How well do first-principles methods describe hexagonal CrSi2?

Poisson's ratio: calculated: PBEsol 0.187; MACE-MPA-0 (machine-learned potential) 0.225; r2SCAN 0.183; PBE 0.182; PW91 0.189; PET-OMAD-S (machine-learned potential) 0.214 | measured: 0.18; 0.16 (single crystal)
Thermal expansion at 300 K: calculated: r2SCAN 7.5 10⁻⁶/K; PBEsol 7.53 10⁻⁶/K; PET-OMAD-S (machine-learned potential) 7.837 10⁻⁶/K | measured: 13 10⁻⁶/K (hexagonal); 12.9 10⁻⁶/K (C40, 298 to 973 K); 12.1 10⁻⁶/K (powder, 295 to 800 K, X-ray diffraction of Dasgupta et al.)
Bulk modulus: calculated: PET-OMAD-S (machine-learned potential) 201.5 GPa; PBE 194.8 GPa; r2SCAN+rVV10 219 GPa; MACE-MPA-0 (machine-learned potential) 205.7 GPa; PW91 194.7 GPa; HSE06 226 GPa; LDA 220 GPa; PBEsol 211.2 GPa; r2SCAN 216 GPa | measured: 172 GPa (single crystal)
Lattice constant a: calculated: vdW-DF-cx 4.384 Å; PBEsol 4.367 Å; PBE0 4.346 Å; B3LYP 4.408 Å; r2SCAN-L 4.38 Å; PBE 4.406 Å; rVV10 4.419 Å; r2SCAN 4.366 Å; OFR2 4.366 Å; HSE06 4.348 Å; revPBE+D3 4.317 Å; BLYP 4.483 Å; r2SCAN0 4.324 Å; LDA 4.335 Å | measured: 4.431 Å (single crystal, XRD); 4.43 Å (polycrystal, 97% dense, powder XRD); 4.42 Å (C40)
Highest zone-center phonon (calculated without LO-TO splitting): calculated: MACE-MPA-0 (machine-learned potential) 409.1 cm⁻¹; LDA 486.1 cm⁻¹; PET-OMAD-S (machine-learned potential) 467 cm⁻¹; PBE 465.9 cm⁻¹; optB88-vdW 451.5 cm⁻¹; PET-MAD-S 1.6 (machine-learned potential) 470 cm⁻¹; HSE06 511.1 cm⁻¹; BLYP 423.4 cm⁻¹; PBEsol 483.3 cm⁻¹; r2SCAN 491.2 cm⁻¹; vdW-DF-cx 482.9 cm⁻¹; SevenNet-l3i5 (machine-learned potential) 390.8 cm⁻¹; SevenNet-0 (machine-learned potential) 356.4 cm⁻¹ | measured: 456 cm⁻¹ (single crystal, 295 K, circularly polarised Raman)
C33: calculated: PW91 401.5 GPa; PBE 407.1 GPa; r2SCAN 455 GPa; PET-OMAD-S (machine-learned potential) 383.9 GPa; PBEsol 439.1 GPa; MACE-MPA-0 (machine-learned potential) 424.8 GPa | measured: 385.2 GPa (single crystal)